DFT results

Crystal, Space group, System, Method, Mean atomic volume [Å3/atom], measured
tetragonal Ba3Os2O7, I4/mmm, -, r2SCAN+rVV10, 14.3, -
cubic MgSn4S8, F-43m, -, r2SCAN meta-GGA, 23.6, -
HfFeP, Pnma, no spin, r2SCAN meta-GGA, 13.4, -
orthorhombic CsCuCd2Se3, Ama2, -, HSE06 hybrid DFT, 29.0, -
tetragonal Co2(PO4)F, I41/amd, -, r2SCAN+rVV10, 11.2, -
triclinic MnTcO3, P-1, -, r2SCAN+U, 11.2, -
LaBC2N2, C2/m, -, r2SCAN meta-GGA, 15.0, -
orthorhombic Ta6Si2B, Amm2, -, DFT (PBE), 15.6, -
rhombohedral zirconium trichloride, R-3c, -, r2SCAN+rVV10, 24.9, ZrCl3 (C2/m): volume 40.84 Å³/atom (diffraction)
orthorhombic Sr6NiIn2, Immm, -, r2SCAN meta-GGA, 38.2, -
Li3Co5O10, C2/m, -, r2SCAN+U, 8.9, -
monoclinic vanadium phosphorus trisulfide, C2/m, -, r2SCAN meta-GGA, 20.3, -
brannerite-type magnesium metavanadate, C2/m, -, r2SCAN meta-GGA, 11.2, volume 11.28 Å³/atom (diffraction)
tetragonal MgZnSe2, I-42d, -, r2SCANh, 24.4, -
tetragonal Sc2Hf2Os2Cu, I4mm, -, r2SCAN meta-GGA, 18.0, -
rhombohedral CrAt3, R-3, -, r2SCAN+rVV10, 37.1, -